Calculated properties

[r2SCAN+rVV10] FeScAlCrTe6 in Cm: density = 5.43 g/cc, formation energy with respect to competing phases = 105 meV per atom, cohesive energy per atom = 3.69 eV atom⁻¹
[r2SCAN] CsLiSn2 in Fd-3m: formation energy from the elements = -0.37 eV atom⁻¹
[r2SCAN] Sr4Ni3C5 in C2/m, no spin: formation energy from the elements = -0.16 eV atom⁻¹
[r2SCAN] FeNi2Pt2 in Cmmm: maximum on-site magnetic moment = 3.19 μB, μ0M = 0.99 T, Fermi-level spin polarization magnitude = 56 %, energy of the lowest non-ferromagnetic order relative to the ferromagnetic state = 32 meV per magnetic atom
[PBEsol] Zr9CoPd9Pb8Bi (011) in Imm2: surface formation energy = 1.52 J/m2
[r2SCAN+rVV10] CBi2 in Pc: formation energy from the elements = 0.03 eV atom⁻¹
[r2SCAN] AcCoO3 in Pm-3m: mass loss as O2 in the first decomposition step = 7.2 %
[r2SCAN] CaFe2Si2 in I4/mmm: bulk modulus B0 = 93 GPa
[r2SCAN] PdAgGa2 in C2/m: magnetic moment per atom = 0.00 μB per atom
[r2SCAN+DMFT at 600 K with a fixed double counting] RbTiTe2 in R-3m, double counting: fixed, bands: r2scan, kelvin: 600: proportion of states on the magnetic ions at the poorer edge of the DMFT band gap, defined as 0 if the gap is absent or set by a broad band = 0.00 %
[r2SCAN] In2AlO4 in P-1: volume per atom = 12.6 Å³/atom
[r2SCAN] NaIn3 in C2/m: volume per atom = 28.8 Å³/atom
[r2SCAN] ScFe2P in Fm-3m: shear modulus = 110 GPa, Young modulus = 282 GPa
[r2SCAN+U] Sr2V2O5 in Pnma: shear modulus = 60 GPa, Young modulus = 157 GPa
[r2SCAN+rVV10] Mn2Au3Sb3 in P31: theoretical band-gap energy = 0.00 eV
[r2SCAN] MgNb in P4/nmm: density = 4.77 g/cc, formation energy with respect to competing phases = 20 meV per atom, cohesive energy per atom = 4.05 eV atom⁻¹, density of states at the Fermi level = 0.87 per eV per atom
[r2SCAN] FeGe2As in R3m: density = 5.12 g/cc, formation energy with respect to competing phases = 262 meV per atom, cohesive energy per atom = 3.62 eV atom⁻¹, density of states at the Fermi level = 0.15 per eV per atom
[r2SCAN+rVV10] CaAlC2 in P-31m: volume per atom = 13.1 Å³/atom
[r2SCAN+rVV10] MgBeB4C4 in Cm: magnetic moment per atom = 0.00 μB per atom
[r2SCAN] cubic perovskite calcium titanium trioxide (110): surface formation energy = 0.91 J/m2
[r2SCAN] HfV6Rh in P4/mmm: volume per atom = 14.6 Å³/atom
[r2SCAN] MgCo2Sn in Fm-3m: bulk modulus B0 = 99 GPa
[G₀W₀@HSE06 with spin-orbit coupling] SrAuAs in P63/mmc, start: HSE06: G₀W₀ margin of the topological class = 0.82 eV
[r2SCAN] Mn5Al2Si3 in P4/mmm: formation energy from the elements = -0.10 eV atom⁻¹
[r2SCAN] Ti4Fe4Rh3Sn4 in P-43m: shear modulus = 66 GPa, Young modulus = 173 GPa
[r2SCAN+rVV10] BeGaSiP3 in P222: volume per atom = 17.7 Å³/atom
[r2SCAN] β-quartz silicon(IV) oxide: formation energy from the elements = -3.01 eV atom⁻¹; vs expt.: SiO2 (P3121): formation enthalpy -3.147 eV/atom (298 K, Kubaschewski thermochemical tables)
[r2SCAN] HfAlC in Pmma: density = 8.81 g/cc, formation energy with respect to competing phases = 55 meV per atom, cohesive energy per atom = 6.54 eV atom⁻¹, density of states at the Fermi level = 0.20 per eV per atom
[r2SCAN] YScZrO5 in P4mm: volume per atom = 15.3 Å³/atom
[r2SCAN] V4CrRh in P4/nmm: volume per atom = 13.1 Å³/atom
[PBEsol+DMFT at 600 K with J = 0.9 eV and a fixed double counting] FeCoAl2 in P2/m, j: 0.9, double counting: fixed, bands: pbesol, kelvin: 600: proportion of states on the magnetic ions at the poorer edge of the DMFT band gap, defined as 0 if the gap is absent or set by a broad band = 0.00 %
[r2SCAN] ScB4 in P4/mbm: formation energy from the elements = -0.53 eV atom⁻¹